| compound | symmetry | case | theory | result | experiment |
|---|---|---|---|---|---|
| chalcopyrite AgTlS2 | - | - | r2SCAN+rVV10 | V/N 25 A^3/atom | - |
| Mo2Na3Br9 | Cm | transition: Néel | r2SCAN+U fit to orders | paramagnetic Curie temperature θp by total-energy mapping of magnetic orders -220 K | - |
| ThTiO4 | I41/a | - | r²SCAN | calculated VBM–CBM gap 4.2 eV | - |
| LaCs3F6 | Fm-3m | - | r²SCAN | formation enthalpy -3.5 eV/atom | - |
| Fe4Sr2O7N | Cc | - | r²SCAN | formation enthalpy -1.9 eV/atom | - |
| BaNaP | P-62m | - | LAK | calculated VBM–CBM gap 1.5 eV | - |
| (C2HN3Cl2)(Cl2) | P-1 | - | r2SCAN+D4 | calculated Eg^dir 3.23 eV | - |
| Cr2InTlO8 | C2/m | - | r²SCAN | formation enthalpy -1.8 eV/atom | - |
| Mn2GeN4 | Fd-3m | - | r²SCAN | V/N 10 A^3/atom | - |
| ThSnF6 | P3 | compare: mixture | LDA against the same mixture | LDA energy relative to the mixture of competing phases 21 meV atom⁻¹ | - |
| chromium(III) chloride | R-3c | - | r2SCAN+rVV10 | mass per unit volume 3.27 g/cc; energy relative to competing phases 116 meV atom⁻¹; E_coh 3.40 eV/atom | CrCl3 (hexagonal): density = 2.87 g/cm³ (298 K); CrCl3 (phase not stated): cohesive energy = 3.19 eV per atom (heats of formation) |
| MgNa2F4 | P21/c | - | r²SCAN | V/N 12 A^3/atom | - |
| SnInZnN3 | C222 | - | r²SCAN | V/N 14 A^3/atom | - |
| CuAc2CsS4 | Cmcm | - | r2SCAN+rVV10 | V/N 29 A^3/atom | - |
| SrSb | R-3m | - | r²SCAN | mass per unit volume 4.66 g/cc; energy relative to competing phases 78 meV atom⁻¹; E_coh 3.26 eV/atom; DOS at EF 0.73 per eV per atom | - |
| Al2NaKH8 | R-3 | - | r²SCAN | formation enthalpy -0.2 eV/atom | - |
| FeKSe2 | I-42d | - | r2SCAN+rVV10 | largest local moment 3.45 Bohr magnetons; μ_0M_s 0.00 T; energy by which FM order is favored over the best competing order -446 meV per magnetic atom | FeKSe2 (C2/c): ordered moment = 3 μB (for Fe, moment perpendicular to chain) |
| Mn6Cs3Te8 | C2 | - | GGA-PBE | mass per unit volume 4.69 g/cc; E_coh 3.13 eV/atom; DOS at EF 0.63 per eV per atom | - |
| Tl3SbS3 | R3m | - | r²SCAN | V/N 29 A^3/atom | - |
| copper(III) fluoride | P6322 | - | r²SCAN | formation enthalpy -1.6 eV/atom | - |
| Cu4O3 | I41/amd | - | r2SCAN+rVV10 | mass per unit volume 6.13 g/cc; energy relative to competing phases 26 meV atom⁻¹; E_coh 4.24 eV/atom | density = 6.04 g/cm³ (paramelaconite, tetragonal) |
| YKSe2 | Fd-3m | - | r²SCAN | V/N 29 A^3/atom | - |
| Lu4ZrTl3 | I4/mcm | - | r²SCAN | elastic shear modulus 36 GPa; Young's modulus E 93 GPa | - |
| AgCd | R-3 | - | r²SCAN | V/N 20 A^3/atom | AgCd (Pm-3m): volume = 18.46 Å³/atom (diffraction) |
| Cu4Na7P4 | Pm | - | r²SCAN | calculated VBM–CBM gap 0.0 eV | - |
| Sm3Te4 | I-43d | - | r²SCAN | mass per unit volume 7.53 g/cc; DOS at EF 0.692 per eV per atom | - |
| Tm3O6B | R-3 | - | GGA-PBE | mass per unit volume 8.26 g/cc; energy relative to competing phases 95 meV atom⁻¹ | - |
| VScAg2S4 | C2/m | - | r²SCAN | calculated VBM–CBM gap 0.1 eV | - |
| Ru5HfB | P2/m | no spin | r²SCAN | V/N 13 A^3/atom | - |
| cesium hexafluorosilicate | P63mc | - | r²SCAN | calculated Eg^dir 8.12 eV | - |
| KHF2 | Fmm2 | - | r²SCAN | calculated Eg^dir 7.31 eV | - |
| CuBa2O2Cl2 | I4/mmm | - | r²SCAN | calculated Eg^dir 1.13 eV | - |